1. YFeB (P4/nmm): PET-OMat-S (machine-learned potential) formation enthalpy -0.38 eV atom⁻¹
2. cubic perovskite AgNiF3: r²SCAN formation enthalpy -1.81 eV atom⁻¹
3. CdC2N2S2 (C2/c): r²SCAN formation enthalpy 0.02 eV atom⁻¹; vs measured: CdC2N2S2 (phase not stated): formation enthalpy = 12.43 kcal/mol (298 K)
4. PtGa (R-3m): r2SCAN+rVV10 formation enthalpy -0.55 eV atom⁻¹; vs measured: PtGa (P213): formation enthalpy = -114.6 kJ/mol (298 K, direct synthesis calorimetry)
5. WNi3 (P21/m): OFR2 (remark: doubtful: it includes the strain energy of another functional's geometry) formation enthalpy -0.10 eV atom⁻¹
6. FePt6In (P4/mmm): PET-OMat-S (machine-learned potential) formation enthalpy -0.29 eV atom⁻¹
7. AgGaS2 (P3m1): r²SCAN formation enthalpy -0.51 eV atom⁻¹; vs measured: AgGaS2 (I-42d): formation enthalpy = -302.8 kJ/mol (298 K, EMF)
8. Sc5AsTe4 (Immm): SCAN+rVV10 formation enthalpy -1.30 eV atom⁻¹
9. rutile-type PdF2, rutile-type starting structure: PBEsol formation enthalpy -1.02 eV atom⁻¹; vs measured: formation enthalpy = -495 kJ/mol (at 298 K, by solution calorimetry)
10. Pd4Ag3Al (I4/mmm): HSE06 formation enthalpy -0.43 eV atom⁻¹
11. Au2MgSiS3Se (Cm): r²SCAN formation enthalpy -0.57 eV atom⁻¹
12. Sc4FePt (P4/mmm): PET-OMat-S (machine-learned potential) formation enthalpy -0.43 eV atom⁻¹
13. LuFeC2 (P4/nmm): r2SCAN+rVV10 formation enthalpy -0.32 eV atom⁻¹
14. Ni2Ag6In (Immm): PBEsol formation enthalpy 0.10 eV atom⁻¹
15. CsMg2Zn2As3 (Pmmm): PBEsol formation enthalpy -0.48 eV atom⁻¹
16. AuAgF5 (P-1): r²SCAN formation enthalpy -1.26 eV atom⁻¹
17. U2RhCd8 (P4/mmm): HSE06 (remark: doubtful: it includes the strain energy of another functional's geometry) formation enthalpy 0.14 eV atom⁻¹
18. Ba2Se3 (P-1): rMS-RPBEl formation enthalpy -1.65 eV atom⁻¹
19. PbMn2F6 (P-31m), ferromagnetic: PBEsol formation enthalpy -2.28 eV atom⁻¹
20. CS2 (R-3c): r2SCAN+rVV10 formation enthalpy 0.21 eV atom⁻¹
21. Sc4PdPtAl2 (Pmm2): r2SCAN-L (remark: doubtful: it includes the strain energy of another functional's geometry) formation enthalpy -0.73 eV atom⁻¹
22. LiAlSe2 (R3m): HSE06 (remark: doubtful: it includes the strain energy of another functional's geometry) formation enthalpy -1.11 eV atom⁻¹
23. Ca6IrO (P-31m): r2SCAN+rVV10 formation enthalpy -0.73 eV atom⁻¹
24. Ta3NbW2Ag2 (Pmm2): MACE-MPA-0 (machine-learned potential) (remark: doubtful: it relaxed to a cell whose proportions differ from the given one's by over 8%) formation enthalpy 0.18 eV atom⁻¹
25. Mg2Al3GaTe8 (C2): r²SCAN formation enthalpy -0.68 eV atom⁻¹
26. Sn2VS3Te3 (P3m1): mBEEF (remark: doubtful: it includes the strain energy of another functional's geometry) formation enthalpy -0.32 eV atom⁻¹
27. WC (P63/mmc): MACE-MPA-0 (machine-learned potential) formation enthalpy -0.03 eV atom⁻¹; vs measured: WC (hexagonal, P-6m2): formation enthalpy = -9.1 kcal/mol
28. ZrTaSe2Te2 (P-3m1): optB86b-vdW (remark: doubtful: it includes the strain energy of another functional's geometry) formation enthalpy -0.84 eV atom⁻¹
29. YSb2O4Cl (P4/mmm): PBEsol formation enthalpy -2.15 eV atom⁻¹
30. PdNi2Ge4 (R-3m): PBEsol formation enthalpy -0.33 eV atom⁻¹
31. Nb2Co3Ge (P63/mmc): PBEsol formation enthalpy -0.38 eV atom⁻¹
32. MoNbS4 (Pmma): r²SCAN (remark: doubtful: it includes the strain energy of another functional's geometry) formation enthalpy -1.10 eV atom⁻¹